First-principles data

- Cu2InGaO4 (copper indium gallium oxide) [#164]: PBE (remark: doubtful) static relative permittivity 10.4
- Sr2LaTaAs4 (strontium lanthanum tantalum arsenide) [#12]: PBEsol calculated bandgap energy 0.00 eV
- W3NbS6Se2 [#156]: GFN1-xTB (tight binding) mean atomic volume 17.2 Å3/atom
- InGa2AlSb4 (indium gallium aluminum antimonide) [#160], biaxially strained by +2% in the (11-20) plane, cell otherwise fixed: PBE calculated bandgap energy 0.00 eV
- PtTe2 [P-3m1]: MACE-MPA-0 (machine-learned potential) softest optical mode frequency at q = 0 (negative if unstable) 101.2 cm⁻¹
- InGa2As3 [I-4m2], +1.2% biaxial strain in the (001) plane: PET-OMAD-S (machine-learned potential) (remark: without LO-TO splitting) highest Γ-point phonon frequency 242 cm⁻¹
- SnGeSi2P4 [#82]: PBEsol density ρ 3.967 g cm⁻³, mean nearest-neighbor separation 2.353 Å, length of lattice vector a 6.319 Å, unit-cell edge length c 7.786 Å, mean distance d_avg of the 4 nearest atoms from the Sn site 2.745 Å
- CdZnTe2 [Pmn21]: PBE (remark: without LO-TO splitting) highest Γ-point phonon frequency 166 cm⁻¹
- EuH2 (europium hydride) [#62], +1.5% equibiaxial strain in (001): PBEsol maximum distance from H to its first-shell neighbors 2.918 Å, strain along the (001) plane normal -1.019 %
- α-Cr2O3, biaxially strained by +1% in the (0001) plane, cell otherwise fixed: LAK magnetic moment 0.00 μB per atom
- Sr2CuWS6 (strontium copper tungsten sulfide) [#225]: PET-OMAD-S (machine-learned potential) mean atomic volume 20.6 Å3/atom
- Lu4IrCuZn2 [R-3m]: r2SCAN (remark: doubtful) DOS near EF (about ±0.2 eV) 0.382 states/eV per atom
- W3MoGeSi7 [#38], +1.5% equibiaxial strain in (010): r2SCAN length of lattice vector a 3.273 Å, unit-cell parameter b 6.410 Å, unit-cell edge length c 15.94 Å, density ρ 9.105 g cm⁻³, mean nearest-neighbor separation 2.616 Å, minimum first-shell coordination distance d_min of Ge 2.655 Å
- Ba2MnVO6 (barium manganese vanadium oxide) [#25]: PET-OMat-S (machine-learned potential) (remark: without LO-TO splitting) highest Γ-point phonon frequency 702 cm⁻¹
- CsCl-type CsAu [#221]: PET-MAD-S 1.6 (machine-learned potential) mean atomic volume 38.5 Å3/atom; vs measured: volume 38.71 Å³/atom (diffraction)
- ZrO2 (zirconium oxide) [#137], -1.5% uniaxial deformation along [001]: PBEsol length of lattice vector a 3.593 Å, unit-cell edge length c 5.098 Å, density ρ 6.217 g cm⁻³, mean nearest-neighbor separation 2.083 Å, minimum first-shell coordination distance d_min of O 2.083 Å, maximum distance from O to its first-shell neighbors 2.083 Å; vs measured: unstrained ZrO2 (tetragonal, P42/nmc): a = 5.11 Å (face-centred fluorite-type cell), density 6.1 g/cm³ (theoretical density)
- In2AlAs3 (indium aluminum arsenide) [#119], biaxially strained by -3.6% in the (110) plane, cell otherwise fixed: PBE me* 0.04 m_0
- Bi3V3N8 (bismuth vanadium nitride) [#6], -2.4% uniaxial deformation along [100]: PBE strain energy per atom 1.950 meV/atom, uniaxial tensile stress (negative in compression) -1.564 GPa
- HgS (mercury sulfide) [#152], P = 4 GPa: optB88-vdW DOS near EF (about ±0.2 eV) 0.433 states/eV per atom
- GeSb2S4, 2D form: rev-vdW-DF2 length of lattice vector a 3.841 Å, mean nearest-neighbor separation 2.656 Å, thickness between the outermost atoms 10.06 Å, minimum first-shell coordination distance d_min of Ge 2.510 Å, maximum distance from Ge to its first-shell neighbors 2.510 Å
- BaYNiF7 (barium yttrium nickel fluoride) [#15]: r2SCAN calculated k-mesh bandgap (can be wider than the actual bandgap, values under 0.1 eV given as 0) 2.59 eV
- Ca2Ge [Pnma], -0.5% biaxial strain in the (001) plane: HSE06@PBE calculated bandgap energy 0.81 eV
- Pb2SSe [#123], +2.4% equibiaxial strain in (001): PET-MAD-S 1.6 (machine-learned potential) mean atomic volume 29.3 Å3/atom
- In5AlP2As4 [Pm], -2.4% biaxial strain in the (001) plane: PBE length of lattice vector a 7.219 Å, unit-cell parameter b 4.154 Å, unit-cell edge length c 10.59 Å, density ρ 5.035 g cm⁻³, mean nearest-neighbor separation 2.542 Å, minimum first-shell coordination distance d_min of As 2.481 Å
- alpha-Si3N4, +0.8% equibiaxial strain in (11-20): PBE length of lattice vector a 7.845 Å, unit-cell edge length c 5.705 Å, density ρ 3.085 g cm⁻³, mean nearest-neighbor separation 1.745 Å, minimum first-shell coordination distance d_min of Si 1.739 Å, maximum distance from Si to its first-shell neighbors 1.769 Å; vs measured: unstrained Si3N4 (α, P31c): a = 7.748, c = 5.617 Å (polycrystal, X-ray diffraction), density 3.2 g/cm³ (ceramic, hot pressed)
- RuRh2Ni3Al6 [Pmm2]: SevenNet-0 (machine-learned potential) GH 39.41 GPa, VRH Young's modulus 109.8 GPa
- SiGe [#51], +1.2% uniaxial deformation along [001]: rSCAN calculated lowest direct band-gap energy E_dir 0.850 eV
- MoN (molybdenum nitride) [#194]: LAK DOS near EF (about ±0.2 eV) 0.356 states/eV per atom
- LiIr intermetallic [#187]: rev-vdW-DF2 mean atomic volume 13.4 Å3/atom; vs measured: volume 13.36 Å³/atom (diffraction)
- BaZn2B2 (barium zinc boride) [#139]: LDA (VWN) DOS near EF (about ±0.2 eV) 0.422 states/eV per atom
- cubic BaZrO3 [#221], biaxially strained by +1.5% in the (001) plane, cell otherwise fixed: LDA static relative permittivity 75.6; vs measured: unstrained BaZrO3 (Pm-3m): static permittivity 43 (ceramic, at 1 MHz)
- Co2NiIn intermetallic [#139], +1.2% equibiaxial strain in (001): PBE magnetic moment 0.80 μB per atom